Computed values

[PBE] tungsten monophosphide (P-6m2, hexagonal): lowest optical phonon at the zone centre (negative if imaginary) = 388.9 cm⁻¹
[SCAN] cubic barium metatitanate (Pm-3m, cubic), +1.2% biaxial strain in the (001) plane (remark: doubtful): hole mass (harmonic mean over directions) = 1.218 m_e
[PBEsol] lead zirconate titanate 50/50 (Amm2, orthorhombic): formation energy = -2.5 eV per atom
[rev-vdW-DF2] ZnCuPb2O4 (P4/mmm, tetragonal): computed band gap = 0.0 eV
[r2SCAN] PdPt3Ge2Si2 (Pm, monoclinic), +1.5% biaxial strain in the (010) plane: volume = 16 Å³ per atom
[GFN1-xTB (tight binding)] ordered Sn0.0625Ge0.0625Si0.875 (P-42m, tetragonal), -4.5% uniaxial strain along [100]: volume = 22 Å³ per atom
[PBE] lutetium orthotantalate (P-4m2, tetragonal) (remark: doubtful): mean electron effective mass = 0.68 electron masses
[PBE] NbTaTi2N4 (P2/m, monoclinic), +1.2% shear strain between [001] and [010]: density of states within about 0.2 eV of the Fermi level = 0.444 states/eV per atom, energy relative to the unstrained cell = 0.726 meV/atom, shear stress = 1.924 GPa
[PBEsol] CrMo2Hf3N6 (P3m1, trigonal) (remark: not the ground state): net magnetic moment = 0.2 μB per atom
[PBEsol] NbReS4, sheet, +2.4% biaxial strain in its plane (remark: doubtful): mean electron effective mass = 0.88 electron masses
[rSCAN] WZrSSe3 (P3m1, trigonal) (remark: doubtful: it includes the strain energy of another functional's geometry): formation energy = -1.0 eV per atom
[rigid-ion Morse (force field)] MgO (Fm-3m): energy relative to the wurtzite structure = -135.4 meV/atom
[PET-MAD-S 1.6 (machine-learned potential)] AlGaN2 (P3m1): volume = 11 Å³ per atom
[LDA] Mn2SeTe (P-6m2), -0.5% biaxial strain in the (11-20) plane: volume = 19 Å³ per atom
[PET-MAD-S 1.6 (machine-learned potential)] ordered Cd0.5Zn0.5Cl2 (I-4, tetragonal): volume = 28 Å³ per atom
[PET-MAD-S 1.6 (machine-learned potential)] ordered Cd0.5Zn0.5Te (Pmm2, orthorhombic): volume = 32 Å³ per atom
[PBE] RuPdSi (P-62m, hexagonal): density of states within about 0.2 eV of the Fermi level = 0.873 states/eV per atom, spin polarisation near the Fermi level = -10.10 %, largest spin moment on one atom = 0.242 μB
[PBE] In3PAsBi (Pm), +1.6% biaxial strain in the (001) plane: energy relative to the unstrained cell = 4.218 meV/atom, mean in-plane stress, positive in tension = 1.310 GPa
[PBEsol] InNaSe2 (R-3m, rhombohedral), +1.2% uniaxial strain along [1-100] (remark: without LO-TO splitting): highest zone-center phonon frequency = 199 cm⁻¹
[LAK] WVN2 (Pmm2, orthorhombic), -2.4% uniaxial strain along [001]: volume = 9 Å³ per atom
[r2SCAN] zirconium(IV) silicate (F222, orthorhombic): computed band gap = 5.4 eV [observed: ZrSiO4 (I41/amd): band gap = 7.1 eV (estimate from synchrotron-excited luminescence spectra)]
[PBE] plumbous chloride, 2D sheet: mean in-plane Young's modulus of the sheet = 16.95 N/m
[PBE] ordered NiGe0.25Si0.75 (R3, rhombohedral), -0.5% biaxial strain in the (0001) plane: lattice constant a = 6.406 Å, lattice constant c = 8.063 Å, density = 6.809 g/cm³, mean distance to the nearest neighbour = 2.384 Å, shortest distance from Ge to its first shell of neighbours = 2.465 Å, longest distance from Ge to its first shell of neighbours = 2.491 Å
[r2SCAN] MoHfSe5 (I4mm, tetragonal): density of states within about 0.2 eV of the Fermi level = 0.595 states/eV per atom
[LDA] hexagonal close-packed zirconium, -1.2% biaxial strain in the (0001) plane: computed band gap = 0.0 eV [observed: unstrained Zr (P63/mmc): band gap = 0 eV (a metal, no gap)]
[PET-OMat-S (machine-learned potential)] FeSi-type ruthenium monosilicide, at 1.5 GPa: lowest optical phonon at the zone centre (negative if imaginary) = 130.4 cm⁻¹
[PBE] Al2ScLaO6 (R32, rhombohedral): mean electron effective mass = 2.12 electron masses
[MACE-MPA-0 (machine-learned potential)] Zr3Sr2BaO9 (P4/mmm, tetragonal): lowest optical phonon at the zone centre (negative if imaginary) = -71.20 cm⁻¹
[PBE] MnP-type platinum monogermanide, +2.25% biaxial strain in the (001) plane: density of states within about 0.2 eV of the Fermi level = 0.244 states/eV per atom
[HSEsol] GeSb2S4, sheet: computed smallest direct gap = 0.625 eV
[LDA] Zn3Cd3S5Se (Cm, monoclinic): computed band gap = 1.1 eV
[PBE] IrCo (P4/nmm, tetragonal), P4/nmm order with 17% unlike pairs: volume = 13 Å³ per atom